HSE run on CaYIr4 (space group F-43m), +3% biaxial strain in the (001) plane, other dimensions held finished: density of states within about 0.2 eV of the Fermi level = 0.694 states/eV per atom, energy relative to the unstrained cell = 40.25 meV/atom, mean in-plane stress, positive in tension = 11.30 GPa
TM run on CoB (space group Cmcm) (remark: doubtful: it includes the strain energy of another functional's geometry) finished: energy of formation = -0.44 eV/atom
r²SCAN run on Cd2Zn3Se5 (space group I-4m2) finished: energy of formation = -0.80 eV/atom
r²SCAN run on CsAgAsCl6 (space group C2), +1% uniaxial strain along [001], other dimensions held finished: computed band gap = 0.00 eV
GGA-PBEsol run on Mg2NbPd2Au (space group I4/mmm) finished: longitudinal speed of sound in a polycrystal = 4.667 km/s, transverse speed of sound in a polycrystal = 2.492 km/s, elastic Debye temperature = 329.0 K
GGA-PBEsol run on RbO (space group Cmce) finished: static permittivity = 6.8
LDA run on ScZnAlO4 (space group Imma) (remark: doubtful: it includes the strain energy of another functional's geometry) finished: energy of formation = -3.11 eV/atom
r²SCAN run on Ti2CSi (space group Imm2) finished: density = 4.603 g/cm³, mean distance to the nearest neighbour = 2.121 Å, lattice constant a = 2.949 Å, lattice constant b = 7.097 Å, lattice constant c = 4.683 Å, mean distance from the Ti site to its 2 nearest neighbours = 2.274 Å
GGA-PBEsol run on MgIn2GeN4 (space group I-42m) finished: elastic Debye temperature = 465.5 K
GGA-PBEsol run on CoAg3C6P6 (space group P-31m) finished: hole mass (harmonic mean over directions) = 1.482 m_e
GGA-PBEsol run on full-Heusler Co2MnGa, +4.5% uniaxial strain along [111], other dimensions held (remark: without LO-TO splitting) finished: top optical phonon = 261 cm-1; vs experiment: Co2MnGa (Fm-3m): highest zone-centre phonon 260 cm⁻¹ (film, room-temperature infrared reflectance and transmittance)
HISS+SOC run on Ag2Zn2In2TeSe5 (space group P1) finished: computed smallest direct gap = 1.314 eV